CdO in P42/mnm | r2SCAN | cell volume per atom: 17 Å^3/atom [lab value: CdO (Fm-3m): volume 12.95 Å³/atom (diffraction)]
LiAlCl4 in Pmn21 | r2SCAN | D<sub>calc</sub>: 1.86 g/cm³ | E<sub>hull</sub> (compound itself excluded from the hull): -29 meV atom⁻¹ | E<sub>coh</sub>: 3.63 eV/atom
Sc2H3 in Pn-3m | PBEsol | net spin moment: 0.0 μ_B/atom
Li2HgBeF6 in C2 | r2SCAN | D<sub>calc</sub>: 4.19 g/cm³ | E<sub>hull</sub> (compound itself excluded from the hull): 58 meV atom⁻¹ | E<sub>coh</sub>: 4.03 eV/atom
LiAl(CN2)2 in Pbcn | r2SCAN (remark: without LO-TO splitting) | maximum zone-center phonon frequency (no LO-TO splitting): 2320 cm⁻¹
YbAg4 in Pnma | PBE | D<sub>calc</sub>: 9.60 g/cm³ | E<sub>hull</sub> (compound itself excluded from the hull): 37 meV atom⁻¹ | E<sub>coh</sub>: 2.54 eV/atom | total DOS at the Fermi energy: 0.61 per eV per atom
cubic Al<sub>3</sub>Ti | phonons alone in r²SCAN, at 300 K | electron λ<sub>mfp</sub> (300 K, r2SCAN): 9.3 nm
Be<sub>2</sub>Zr in #191, compare: mixture | RPBE | V<sub>0</sub> (RPBE): 13.89 Å^3/atom | RPBE formation energy: -0.175 eV/atom
In<sub>2</sub>Ti<sub>6</sub>H in #164 | r2SCAN | ΔE<sub>f</sub>: -0.2 eV/atom
Ge<sub>2</sub>OHBr in #8 | r²SCAN+rVV10 | calculated E<sub>gap</sub>: 0.5 eV
MoSi in #129 | PBEsol | cell volume per atom: 14 Å^3/atom
BaHgO2 in R-3m | HSE06 | calculated E<sub>gap</sub>: 4.0 eV
La4Si3 in Cmcm | r2SCAN | D<sub>calc</sub>: 5.53 g/cm³ | E<sub>hull</sub> (compound itself excluded from the hull): 51 meV atom⁻¹ | E<sub>coh</sub>: 4.96 eV/atom | total DOS at the Fermi energy: 0.61 per eV per atom
AuTi<sub>3</sub>B<sub>4</sub> in #187 | r2SCAN | D<sub>calc</sub>: 7.42 g/cm³ | E<sub>hull</sub> (compound itself excluded from the hull): 61 meV atom⁻¹ | E<sub>coh</sub>: 6.17 eV/atom | total DOS at the Fermi energy: 0.47 per eV per atom
PaBiO<sub>4</sub> in #123 | HSE06 | calculated minimum direct band gap: 3.16 eV
CaMgPt2 in P4/mmm | r2SCAN | calculated E<sub>gap</sub>: 0.0 eV